SevenNet-0 (machine-learned potential) run on WSi₂ (space group Fm3̄m) finished: volume = 17 Å³/atom; vs expt.: WSi2 (I4/mmm): volume = 13.48 Å³/atom (diffraction)
DFT (PBEsol) run on TaSi₃C₂Ge₂ (space group Cmm2) finished: density of states within about 0.2 eV of the Fermi level = 0.403 states/eV per atom
DFT-LDA run on Y₂Ga₂AlInN₆ (space group P1), -1.5% uniaxial strain along [001] finished: longest distance from Y to its first shell of neighbours = 2.315 Å, mean transverse strain = 0.576 %
DFT (PBE) run on Ta2NbWO8 (space group Imm2) finished: theoretical band gap = 0.0 eV
revPBE run on MnIn₂TiO₆ (space group P6̄m2), -1% uniaxial strain along [11-20] finished: net moment = 0.4 μB/atom
r2SCAN meta-GGA run on Ba3Ti2PbO9 (space group Cmmm) (remark: doubtful: it includes the strain energy of another functional's geometry) finished: energy of formation = -2.9 eV/atom
WC run on KScCd2F8 (space group Cm), on the lattice of KScZn2F8 finished: mean electron mass = 0.66 m_e
MACE-MPA-0 (machine-learned potential) run on RbKPb2I6 (space group P4/mmm) (remark: without LO-TO splitting) finished: top optical phonon = 128 cm-1
PET-OMat-S (machine-learned potential) run on PbSn3Se8 (space group Cmmm) finished: volume = 30 Å³/atom
MACE-MPA-0 (machine-learned potential) run on MgCdZn₄O₆ (space group P2/m), +1.6% biaxial strain in the (001) plane, other dimensions held finished: energy relative to the unstrained cell = 6.016 meV/atom, mean in-plane stress, positive in tension = 5.372 GPa
DFT (PBEsol) run on Zn₃SeTe₂ (space group Immm) finished: energy of formation = -0.2 eV/atom
DFT (PBE) run on Ni₂SiAs (space group Pmn2₁), on the lattice of Ni2GaAs finished: mean distance to the nearest neighbour = 2.361 Å, mean distance from the Si site to its 8 nearest neighbours = 2.513 Å
MACE-MPA-0 (machine-learned potential) run on TiNiZn₂ (space group Fm3̄m) finished: bulk modulus = 123 GPa
DFT-LDA run on 15R-SiC (space group R3m) finished: mean electron mass = 0.34 m_e; vs expt.: electron mass = 1 m_e (15R)
DFT-LDA run on Pb₇S₄Se₃ (space group R3m) (remark: doubtful: the gap is so narrow that the bands may be inverted) finished: mean electron mass = 0.10 m_e
rSCAN run on Ga₂Al₃BN₆ (space group P3m1) finished: theoretical smallest direct gap = 3.343 eV
DFT-LDA run on GaB₂N₂As (space group Cm), +2.4% biaxial strain in the (001) plane finished: volume = 10 Å³/atom
GFN1-xTB (tight binding) run on GeSi₂ (space group P3̄m1), +2.4% biaxial strain in the (0001) plane finished: lowest optical phonon at the zone centre (negative if imaginary) = 62.27 cm⁻¹
HSE06@PBE run on SnGeO₂ (space group P4/nmm), -1.5% biaxial strain in the (001) plane finished: theoretical smallest direct gap = 2.769 eV
DFT-LDA run on Mn₃AlC (space group Pm3̄m), spins alternating (111) planes finished: density of states within about 0.4 eV of the Fermi level = 0.875 states/eV per atom, largest spin moment on one atom = 1.733 μB; vs expt.: Mn3AlC (perovskite type, Pm-3m): ordered moment = 1.25 μB (for Mn)
PET-OMat-S (machine-learned potential) run on MgCdZn3Se5 (space group R3m) finished: lowest optical phonon at the zone centre (negative if imaginary) = 30.08 cm⁻¹
HSE06@PBE run on CdGe₂I₆ (space group P3̄m1) finished: theoretical smallest direct gap = 2.741 eV
GW (G0W0@PBEsol) run on SnSiO4 (space group F-43m) finished: theoretical band gap = 5.9 eV
MACE-MPA-0 (machine-learned potential) run on TlInS2-III (space group P63/mmc), +1% biaxial strain in the (11-20) plane (remark: without LO-TO splitting) finished: top optical phonon = 280 cm-1